DFT results

SCAN predicts that rhombohedral SrNiPdSi in R3m (remark: doubtful: it includes the strain energy of another functional's geometry) has an enthalpy of formation of -0.61 eV/atom.
WC predicts that SnPbMg2Se2Te2 in P3m1 (-1% biaxial strain in the (0001) plane) (remark: doubtful) has a m_e* of 0.31 m_e.
MS-B86bl gives trigonal Na2Ta2Se3S in P3m1 (remark: doubtful) a hole effective mass (harmonic mean over directions) of 0.713 m_e.
optB88-vdW gives Na2ScTiO4 in P2/m (on the lattice of Na2ScCrO4) a DOS within ~0.2 eV of E_F of 0.380 states/eV per atom, a spin polarization near E_F of 71.95 % and a maximum local spin moment of 0.695 μB.
HSE gives orthorhombic TiSi3O8 in Cmmm a theoretical band gap E_g of 3.62 eV.
GGA-PBEsol predicts that Zr4ZnCdS in P-1 has a theoretical band gap E_g of 0.00 eV.
r²SCAN predicts that cubic LiMgPtBi in F-43m (at the lattice parameters of LiMgPtSb) has a ν_H of 0.389, a polycrystalline P-wave velocity of 3.801 km/s, a shear sound speed (polycrystalline) of 1.621 km/s and a θ_D^el of 212.1 K.
SG4 predicts that cubic ReO3 in Pm-3m has a θ_D^el of 594.1 K. Measurements on it find a Debye temperature of 327 K (cubic ReO3 type, calorimetric, specific heat).